Computed values

1. K₂Ga₂O₂TeS (Pmm2): r2SCAN meta-GGA N(E) within ~0.2 eV of EF 0.155 states/eV per atom
2. TiMo₂TaSi₄ (Pmm2), +1.2% biaxial strain in the (100) plane: DFT-LDA (remark: doubtful) N(E) within ~0.2 eV of EF 0.466 states/eV per atom
3. Sn2TeSe6 (P-31m), on the lattice of Sn2TeS6: rev-vdW-DF2 N(E) within ~0.2 eV of EF 0.155 states/eV per atom, arithmetic mean of the Voigt and Reuss shear moduli 22.06 GPa, polycrystalline Young's modulus (Hill) 58.61 GPa, C11 112.3 GPa, C12 51.10 GPa, C13 35.73 GPa
4. FeAl (Pm-3m): GGA-PBEsol N(E) within ~0.2 eV of EF 1.097 states/eV per atom, avg. Fermi velocity vF 3.176 10⁵ m/s, spin polarisation near the Fermi level -72.65 %, maximum spin magnetic moment on a single atom 0.719 μ_B [measured: ordered moment = 0 μB (for Fe)]
5. Ti4W5 (I4/mmm): vdW-DF-cx N(E) within ~0.2 eV of EF 1.265 states/eV per atom
6. Os3Al (Fm-3m): r2SCAN meta-GGA N(E) within ~0.2 eV of EF 0.978 states/eV per atom, avg. Fermi velocity vF 2.726 10⁵ m/s
7. Ta₅VAg₂ (P-4m2): GGA-PBEsol N(E) within ~0.2 eV of EF 1.262 states/eV per atom, spin polarisation near the Fermi level 15.23 %, maximum spin magnetic moment on a single atom 0.920 μ_B
8. Ba₂AlBi₅ (I4mm): GGA-PBEsol N(E) within ~0.2 eV of EF 0.599 states/eV per atom, arithmetic mean of the Voigt and Reuss shear moduli 16.44 GPa, polycrystalline Young's modulus (Hill) 42.96 GPa, C11 72.77 GPa, C12 20.62 GPa, C13 28.13 GPa